PET-OMAD-S (machine-learned potential) run on Ti4C3Sb (R-3m) finished: lowest optical-branch frequency at the BZ center (negative for an imaginary mode) = 92.13 cm-1
LDA run on WMoIrCu (Pmm2, No. 25) finished: D(E) averaged from about 0.2 eV below to about 0.2 eV above E_F = 0.686 states/eV per atom, mean carrier speed at the Fermi energy = 4.055 10⁵ m/s
optPBE-vdW run on PtNi2Ge4 (R-3m), +1.2% biaxial strain in the (0001) plane finished: volume = 16 Å3/atom
rSCAN run on beta-B2O3 (remark: doubtful: it includes the strain energy of another functional's geometry) finished: enthalpy of formation = -2.5 eV/atom; vs measured: B2O3 (phase not stated): formation enthalpy -1273.5 kJ/mol (298.15 K)
PBEsol run on AgF2H (R-3m, No. 166) finished: K_0 = 46 GPa
PBEsol run on In5AlP4As2 (P3m1, No. 156) finished: calculated minimum direct energy gap = 0.273 eV
PBEsol run on Ca3WO6 (P2_1/c, No. 14), +2.4% uniaxial strain along [100], other dimensions held finished: electron effective mass = 1.07 mₑ
MEAM (force field) run on L12 Pt3Al finished: volume = 14 Å3/atom
LC-ωPBE run on Ta2O5 (Pnma), on the lattice of V2O5 finished: calculated band gap E_g = 10.3 eV; vs measured: unstrained Ta2O5 (phase not stated): band gap 4.0 eV
r²SCAN run on Zr2Al3Ni (R-3m, No. 166) finished: mass per unit volume = 5.387 g/cm3, average nearest-neighbor distance = 2.703 Å, cell length a = 5.270 Å, lattice parameter c = 12.38 Å, average Al-site bond length (6 nearest neighbors) = 2.611 Å
PBEsol run on MnIr2Zn (P4/mmm, No. 123) (remark: not the ground state) finished: speed of sound (longitudinal, polycrystalline) = 5.239 km/s, transverse wave speed c_T in a polycrystalline solid = 2.875 km/s, elastic Debye temperature θ_D = 405.7 K
rVV10 run on C9H7N5 (P-1, No. 2), at 4.5 GPa (remark: doubtful: the cell isn't fully relaxed) finished: calculated minimum direct energy gap = 3.265 eV
r²SCAN+D3(BJ) run on As2SeS2O2 (C2/c, No. 15) (remark: doubtful) finished: enthalpy of formation = -0.4 eV/atom
r²SCAN run on CoZn (P4/mmm, No. 123) (remark: doubtful: it relaxed to a cell whose proportions differ from the given one's by over 8%) finished: D(E) averaged from about 0.2 eV below to about 0.2 eV above E_F = 0.662 states/eV per atom, mean carrier speed at the Fermi energy = 3.932 10⁵ m/s, spin polarization ratio near the Fermi energy = -57.18 %, maximum local spin moment = 1.715 μB
HSE06 run on V3Mo5 (Im-3m, No. 229) finished: calculated band gap E_g = 0.0 eV
evGW@r²SCAN run on Ca2LaNbO6 (C2/m, No. 12), on the lattice of Sr2LaNbO6 finished: calculated minimum direct energy gap = 5.431 eV
r²SCAN run on Fe4O5 (Cmcm) (remark: not the ground state; doubtful) finished: volume = 10 Å3/atom; vs measured: volume 9.94 Å³/atom (diffraction)
r²SCAN run on ScNi2Cd (Fm-3m, No. 225) finished: enthalpy of formation = -0.3 eV/atom
vdW-DF2 run on VPSiO (Pmc21) (remark: not the ground state; doubtful: it includes the strain energy of another functional's geometry) finished: enthalpy of formation = -0.7 eV/atom
r²SCAN run on BaRhRuSn2 (P4/nmm, No. 129) (remark: doubtful) finished: optical constant n at 589 nm = 2.144
HSE06 run on Mg4CdHgSe6 (P1, No. 1) finished: enthalpy of formation = -1.1 eV/atom
HSE06 run on CaGaAlSe3Te (P1, No. 1) (remark: doubtful: it includes the strain energy of another functional's geometry) finished: enthalpy of formation = -1.1 eV/atom
r²SCAN run on ordered In0.5Al0.5Sb (Cm, No. 8), on the lattice of GaAlSb2 finished: D(E) averaged from about 0.2 eV below to about 0.2 eV above E_F = 0.356 states/eV per atom, mean carrier speed at the Fermi energy = 9.961 10⁵ m/s
SCAN run on LaIr2Al2 (I4/mmm, No. 139) (remark: doubtful: it includes the strain energy of another functional's geometry) finished: enthalpy of formation = -1.0 eV/atom
PET-OMat-S (machine-learned potential) run on LaPtGa5 (P4/mmm, No. 123) finished: lowest optical-branch frequency at the BZ center (negative for an imaginary mode) = 61.73 cm-1
PET-OMAD-S (machine-learned potential) run on Cs4CdIn2Cl12 (R-3m, No. 166) finished: second-order elastic constant C44 = 7.20 GPa, Poisson's ratio (Voigt–Reuss–Hill average) = 0.271, speed of sound (longitudinal, polycrystalline) = 2.770 km/s, transverse wave speed c_T in a polycrystalline solid = 1.552 km/s, elastic Debye temperature θ_D = 166.9 K
AM05 run on Co4PtSi5 (P4/m, No. 83) (remark: doubtful: it includes the strain energy of another functional's geometry) finished: enthalpy of formation = -0.5 eV/atom
PBEsol run on Cs2ZnGeSe4 (P4/nbm) finished: calculated minimum direct energy gap = 1.409 eV
PBEsol run on Ti6NO (R-3, No. 148) finished: lowest optical-branch frequency at the BZ center (negative for an imaginary mode) = 159.9 cm-1
HSEsol run on Mo4IrRhNi2 (P4/mmm, No. 123) finished: lowest optical-branch frequency at the BZ center (negative for an imaginary mode) = 69.36 cm-1
r²SCAN run on Hf3Zr3PtSb2 (P-62m), +0.5% biaxial strain in the (11-20) plane finished: cell length a = 7.808 Å, lattice parameter c = 3.712 Å, mass per unit volume = 10.62 g/cm3, average nearest-neighbor distance = 2.853 Å, shortest Hf–neighbor distance in the first coordination shell = 2.675 Å, maximum distance from Hf to its first-shell neighbors = 2.679 Å
r²SCAN run on SrAlGeH (P3m1, No. 156), +2% biaxial strain in the (10-10) plane (remark: without LO-TO splitting) finished: highest optical phonon frequency at Γ = 1289 cm-1; vs measured: unstrained SrAlGeH (P3m1): highest zone-centre phonon 1250 cm⁻¹ (powder, infrared and inelastic neutron scattering)